Benchmark for Ta2Se (P4/nmm)

Superconducting temperature. Calculations give 9.4 K with r2SCAN, by Allen and Dynes formula, 6.4 K with Eliashberg theory (on r2SCAN's linear response, with PBEsol's spin-orbit correction), by isotropic Eliashberg theory, 6.8 K with anisotropic Eliashberg theory in PBEsol, 5.9 K with isotropic Eliashberg theory in PBEsol, 3.6 K with PBEsol + spin-orbit coupling, 8.7 K with r2SCAN, 4 K with PBEsol + spin-orbit coupling, by Allen and Dynes formula, 3.9 K with PBEsol + spin-orbit coupling, by McMillan's formula and 8.7 K with r2SCAN, by McMillan's formula. Measurements give 3.8 K (by susceptibility, resistivity and heat capacity, on a polycrystal).

Electron-phonon coupling. Calculations give 0.89 with linear response in PBEsol, 0.98 with PBEsol, 0.7 with PBEsol + spin-orbit coupling, 1.12 with r2SCAN and 0.89 with Eliashberg theory (on r2SCAN's linear response, with PBEsol's spin-orbit correction). Experiment gives 0.61 (layered tetragonal, tP6, ceramic, by McMillan's formula, heat capacity with McMillan equation).

Volume. Calculations give 19.42 Å³/atom with optB88-vdW, 17.96 Å³/atom with LDA, 19.49 Å³/atom with HSE12s+SOC, 19.8 Å³/atom with BEEF-vdW, 18.53 Å³/atom with PBEsol, 19.5 Å³/atom with HSE06, 20.31 Å³/atom with PBE, 18.87 Å³/atom with optB86b-vdW, 18.19 Å³/atom with PBE+D3(BJ), 19.17 Å³/atom with PET-OMAD-S (machine-learned potential), 19.2 Å³/atom with MACE-MPA-0 (machine-learned potential), 19.76 Å³/atom with rVV10, 19.52 Å³/atom with r2SCAN and 18.67 Å³/atom with vdW-DF3-opt1. Measurements give 18.67 Å³/atom (diffraction).

Debye temperature. Calculations give 240 K with r2SCAN+rVV10. In the lab it is 271 K (layered tetragonal, tP6, ceramic, calorimetric, heat capacity).

Lattice constant a. Calculations give 3.375 Å with r2SCAN, 3.364 Å with r2SCAN+D3(BJ), 3.368 Å with r2SCAN+rVV10, 3.359 Å with PBEsol, 3.364 Å with PBE+D3(BJ), 3.412 Å with rVV10 and 3.39 Å with PBE. Measurements give 3.375 Å.

Lattice constant c. Calculations give 10.29 Å with r2SCAN, 9.982 Å with r2SCAN+rVV10, 9.645 Å with PBE+D3(BJ), 10.19 Å with rVV10, 9.852 Å with PBEsol, 9.913 Å with r2SCAN+D3(BJ) and 10.61 Å with PBE. Measurements give 9.832 Å.

Band gap. Calculations give 0.00 eV with PBE+D3(BJ), 0.00 eV with vdW-DF3-opt1, 0.00 eV with RPBE, 0.00 eV with optB86b-vdW, 0.00 eV with LDA, 0.00 eV with PBEsol, 0.00 eV with r2SCAN, 0.00 eV with HSE06, 0.00 eV with PBE, 0.00 eV with r2SCAN+D4, 0.00 eV with r2SCAN+D3(BJ), 0.00 eV with r2SCAN+SOC, 0.00 eV with BEEF-vdW and 0.00 eV with WC. In the lab it is 0 eV (a metal, no gap).